DFT results

Compound & Symmetry & System & Theory & Result & experiment \\
\hline
sodium palladium carbide (Na2PdC2) & P-3m1 & +1% (0001) biaxial strain & DFT (PBEsol) & a 4.503 angstrom; c lattice constant 5.206 angstrom; density 3.204 g/cc; mean NN distance 1.962 angstrom; minimum first-shell distance around Pd 1.968 angstrom; maximum distance from Pd to its first-shell neighbors 1.968 angstrom & unstrained Na2PdC2 (P-3m1): a = 4.464 Å (powder diffraction) \\
ordered Ge1.5Si1.5N4 & Pm & uniaxially strained by +2% along [001] & DFT (PBE) & a 7.864 angstrom; length of lattice vector b 3.011 angstrom; c lattice constant 8.058 angstrom; density 4.192 g/cc; mean NN distance 1.785 angstrom; minimum first-shell distance around N 1.753 angstrom & - \\
NbWS2Se2 & P-6m2 & +2% (0001) biaxial strain & PBE+D3(BJ) & a 3.337 angstrom; c lattice constant 12.31 angstrom; density 6.974 g/cc; mean NN distance 2.513 angstrom; minimum first-shell distance around W 2.450 angstrom; maximum distance from W to its first-shell neighbors 2.450 angstrom & - \\
ordered W0.125Mo0.875N & P2/m & -0.5% (100) biaxial strain & DFT (PBE) & a 4.975 angstrom; length of lattice vector b 2.843 angstrom; c lattice constant 11.35 angstrom; density 10.01 g/cc; mean NN distance 2.169 angstrom; minimum first-shell distance around Mo 2.166 angstrom & - \\
ordered CuIn0.5Ga0.5O2 & P-3m1 & - & DFT (PBE) & a 3.186 angstrom; c lattice constant 11.64 angstrom; density 6.092 g/cc; mean NN distance 1.922 angstrom & - \\
BN & P-6m2 & - & rVV10 & a 2.516 angstrom; density 2.268 g/cc; mean NN distance 1.453 angstrom; minimum first-shell distance around B 1.453 angstrom; maximum distance from B to its first-shell neighbors 1.453 angstrom & a = 2.504, c = 6.661 Å (α, hexagonal); BN (cubic (β), F-43m): density = 3480 kg/m³, or 3.48 g/cm³ \\
Sb2SeTe2 & R3m & - & PBE+D3(BJ) & a 4.194 angstrom; c lattice constant 29.09 angstrom; density 6.494 g/cc; mean NN distance 2.954 angstrom; minimum first-shell distance around Te 2.984 angstrom; maximum distance from Te to its first-shell neighbors 3.173 angstrom & - \\
molybdenum nitride (Mo2N) & I41/amd & -3% (001) biaxial strain & DFT (PBEsol) & a 4.089 angstrom; c lattice constant 8.200 angstrom; density 9.974 g/cc; mean NN distance 2.045 angstrom; minimum first-shell distance around N 2.045 angstrom; maximum distance from N to its first-shell neighbors 2.107 angstrom & unstrained Mo2N (tetragonal, I41/amd): a = 4.21, c = 8.06 Å; unstrained Mo2N (β, tetragonal, I41/amd): density = 9.3 g/cm³ \\
lutetium niobium oxide (LuNbO4) & P21 & - & DFT (PBE) & a 5.195 angstrom; length of lattice vector b 5.191 angstrom; c lattice constant 5.398 angstrom; density 7.666 g/cc; mean NN distance 2.020 angstrom; conventional-cell β 98.95 deg & - \\
intermetallic AuAgHg2 & Pmm2 & -2.25% (001) biaxial strain & DFT (PBEsol) & a 2.989 angstrom; length of lattice vector b 4.635 angstrom; c lattice constant 5.379 angstrom; density 15.73 g/cc; mean NN distance 2.895 angstrom; minimum first-shell distance around Ag 2.890 angstrom & - \\
ordered W0.5Mo0.5S0.5Se1.5 & Pmn21 & +0.5% (010) biaxial strain & PBE+D3(BJ) & a 3.261 angstrom; length of lattice vector b 12.60 angstrom; c lattice constant 5.643 angstrom; density 7.862 g/cc; mean NN distance 2.491 angstrom; minimum first-shell distance around W 2.528 angstrom & - \\
barium scandium titanium oxide (BaSc2TiO6) & Imm2 & - & DFT (PBEsol) & a 5.952 angstrom; length of lattice vector b 7.724 angstrom; c lattice constant 5.468 angstrom; density 4.903 g/cc; mean NN distance 1.981 angstrom & - \\